When hexagonal GaTi4C2O (P-6m2) is calculated with PBEsol+DMFT, the long-time d-shell moment in the paramagnet (maximum over sites) is 0.076 μB, the maximum instantaneous local moment of a d shell is 1.556 μB and the quasiparticle mass renormalization is 1.148.
When TiO (P-62m) (+0.75% biaxial strain in the (0001) plane) is calculated with DFT-PBEsol, the cell volume per atom is 10.2 Å3/atom. Experimentally, unstrained TiO (Fm-3m) has a volume of 9.11 Å³/atom (diffraction).
When rhombohedral Mo3S5Se (R3) is calculated with r2SCAN+rVV10, the cell volume per atom is 19.1 Å3/atom.
When orthorhombic In4AgLiSr2Si2 (Amm2) is calculated with HSE03, the DOS within ~0.2 eV of EF is 0.181 states/eV per atom.
When triclinic H3Se2 (P1) (P = 1 GPa) is calculated with HSE06+D3 (remark: doubtful), the orientationally averaged effective hole mass (harmonic average) is 1.184 m0.
When tetragonal Sn4CdS2Te3 (I4/mmm) is calculated with BEEF-vdW, the calculated band gap Eg is 0.00 eV.
We ran DFT (r2SCAN) on rhombohedral Ga7As6Sb (R3m) (same cell size and shape as Ga7P6Sb) and found that its mean nearest-neighbour (NN) spacing is 2.386 Å and its mean bond length between the As site and its 4 nearest neighbours is 2.388 Å.
When cubic TaRb3Te4 (I-43m) (+2.4% isotropic strain within the (001) plane) is calculated with hybrid DFT (HSE06), the calculated lowest direct band-gap energy E_dir is 2.099 eV, the orientationally averaged effective hole mass (harmonic average) is 0.912 m0, the E_strain is 4.440 meV atom⁻¹ and the mean in-plane stress (negative in compression) is 0.578 GPa.
We ran HLE17 on Cs2Ag2HfS4 (C222) (on the lattice of Cs2Na2HfS4) and found that its calculated band gap Eg is 2.90 eV.
We ran SevenNet-0 (machine-learned potential) on cubic AlNiMoTa (F-43m) (uniaxial [001] strain of +0.75%) and found that its E_strain is 0.127 meV atom⁻¹ and its axial stress under uniaxial loading (tensile positive) is 0.356 GPa.
We ran AM05 on rhombohedral ReKBr6 (R-3) (remark: doubtful: it includes the strain energy of another functional's geometry) and found that its formation energy is -0.65 eV atom⁻¹.
We ran DFT (r2SCAN) on monoclinic Hg2Pb3MgTe6 (C2) and found that its cell volume per atom is 41.1 Å3/atom.
When Y2Pt3PdZn2 (P3m1) is calculated with PET-OMAD-S (machine-learned potential), the Hill shear modulus is 42.78 GPa, the Hill Young's modulus EH is 115.1 GPa, the C11 is 189.5 GPa, the C12 is 108.2 GPa, the C13 is 85.28 GPa and the C33 is 184.8 GPa.
When trigonal In2CuCo3 (P3m1) (P = 4.5 GPa) is calculated with DFT-PBEsol, the net magnetic moment μ is 0.75 μB/atom.
We ran DFT-PBEsol on orthorhombic HgMn2S2Te (Imm2) (remark: not the ground state) and found that its softest optical mode frequency at q = 0 (negative if unstable) is 33.85 cm^-1.
When trigonal ordered Cd0.75Zn0.25S0.75Te0.25 (P3m1) (P = 1 GPa) is calculated with hybrid DFT (HSE06), the calculated lowest direct band-gap energy E_dir is 0.640 eV.
When tetragonal Ag4Sr2Si3 (I-4m2) is calculated with DFT (r2SCAN), the formation energy is -0.27 eV atom⁻¹.
When cubic RhAgCs2Cl6 (Fm-3m) is calculated with DFT (r2SCAN), the orientationally averaged effective hole mass (harmonic average) is 3.185 m0.
We ran vdW-DF3-opt1 on tetragonal Sn2Cu4Sr (I4/mcm) and found that its calculated band gap Eg is 0.00 eV.
We ran DFT-PBEsol on Ca2ZnO2I2 (C2/m) and found that its formation energy is -2.08 eV atom⁻¹.
We ran GAM on tetragonal Al2NiRu (P4/mmm) (remark: without LO-TO splitting) and found that its highest Γ-point phonon frequency is 376 cm^-1.
We ran DFT (r2SCAN) on Pb4CdSe5 (R-3m) and found that its orientationally averaged effective hole mass (harmonic average) is 0.224 m0.
We ran HISS on HgCoC4N4Se4 (I-4) (+1.6% biaxial strain in the (001) plane) and found that its CBM effective mass is 6.67 m0.
We ran DFT (LDA) on Fe2Ni5Zn (I4/mmm) (remark: doubtful: it includes the strain energy of another functional's geometry) and found that its formation energy is -0.08 eV atom⁻¹.